DFT results

| Compound | Space group | System | lab value | Functional | Remark | Result |
|---|---|---|---|---|---|---|
| PbSrHf2O6 | Pmm2 | - | - | DFT-r2SCAN | doubtful: it includes the strain energy of another functional's geometry | ΔHf -3.30 eV per atom |
| ordered Ga0.5Al0.5P0.75As0.25 | Amm2, no. 38 | sheared by +1.8% between the [001] and [010] axes | - | SCAN | - | calculated band gap 1.65 eV |
| V2Cd9Ga3 | P-3m1, no. 164 | - | - | DFT-PBE | - | cell parameter a 6.026 Å; unit-cell edge length c 9.289 Å |
| HfPtSi | Pnma, no. 62 | uniaxially strained by +3% along [001], zero transverse strain | - | PET-OMat-S+D3(BJ) (machine-learned potential) | - | strain energy 15.24 meV/atom; tension-positive uniaxial stress 9.891 GPa |
| Zr3SnO8 | I-42m, no. 121 | - | - | HSE06@PBE | - | calculated band gap 5.30 eV |
| NaAgB2S4 | I422 | on the lattice of NaAgB2Se4 | - | DFT-PBEsol | - | mean NN distance 2.183 Å; mean S-site bond distance (CN = 2) 1.980 Å |
| NbWS3Se | P3m1, no. 156 | (0001)-plane biaxial strain: +1.2% | - | PBE+D3(BJ) | - | volume 18.9 A^3/atom |
| CoNi3Si4 | Pm, no. 6 | - | - | optB88-vdW | - | electronic DOS in a window of about ±0.2 eV centered on the Fermi energy 0.259 states/eV per atom |
| ZrS2 | I41/amd, no. 141 | - | ZrS2 (trigonal, P-3m1): formation enthalpy -569 kJ/mol | DFT (LDA) | - | ΔHf -1.69 eV per atom |
| LaBiGa2O6 | R3, no. 146 | - | - | SevenNet-0+D3(BJ) (machine-learned potential) | - | volume 12.0 A^3/atom |
| rock salt InSb | Fm-3m, no. 225 | uniaxially strained by +1% along [111], zero transverse strain | unstrained InSb (zinc blende, F-43m): highest zone-centre phonon 180 cm⁻¹ (Raman spectroscopy) | PET-MAD-S 1.6 (machine-learned potential) | without LO-TO splitting | top zone-centre optical mode 96 cm⁻¹ |
| HfCo2 | Fd-3m, no. 227 | - | volume 13.68 Å³/atom (diffraction) | DFT-r2SCAN | doubtful | volume 13.6 A^3/atom |